Simulation summary

PBE+U predicts that EuIr2B2 (Fddd) has a largest single-site spin moment (m_max) of 6.700 μB.

LDA predicts that Cs₃CoBr₅ (I4/mcm) (biaxial ε∥ = -2%, (001) plane) has a largest single-site spin moment (m_max) of 2.395 μB, a total energy per atom referenced to zero strain of 1.919 meV/atom and an average in-plane normal stress (+ tensile, − compressive) of -0.459 GPa.

GGA-PBE predicts that Hf₂Co₂₁B₆ (Fm-3m) has a largest single-site spin moment (m_max) of 1.630 μB.

GGA-PBEsol predicts that VHf₂NbO₈ (Cmm2) has a largest single-site spin moment (m_max) of 1.675 μB.

AM05 gives MnZnO₃ (R32) (biaxial ε∥ = +3%, (0001) plane) a largest single-site spin moment (m_max) of 2.294 μB.

GGA-PBE predicts that HfCo₂Al₂ (Pbcm) has a largest single-site spin moment (m_max) of 0.680 μB.

GGA-PBEsol gives DyYV₂O₈ (I-4) (using the YInV₂O₈ cell parameters) a largest single-site spin moment (m_max) of 4.857 μB.

In the lab, NiWO4 (P2/c) shows an ordered moment of 2.25 μB (for Ni, by neutron diffraction, on a single crystal). mBJ predicts that wolframite NiWO₄ (antiferromagnetic order between adjacent (001) planes) has a largest single-site spin moment (m_max) of 1.773 μB.

As measured, PbFe0.5Nb0.5O3 (alloy, rhombohedral perovskite, R3) has an ordered moment of 2.55 μB (polycrystal, for Fe, 4.2 K, neutron diffraction). PBEsol+U predicts that Pb₂FeNbO₆ (Pmm2) (antiferromagnetic order between adjacent (010) planes) has a largest single-site spin moment (m_max) of 4.173 μB.

GGA-PBE gives MgCoO₂ (P3m1) (remark: not the ground state) a largest single-site spin moment (m_max) of 2.547 μB.

HSE03 gives VSn₂S₆ (P-3m1) (biaxial ε∥ = +2%, (0001) plane) a largest single-site spin moment (m_max) of 1.161 μB.

GGA-PBE gives a 2D sheet of GeCrTe₃ a largest single-site spin moment (m_max) of 2.791 μB.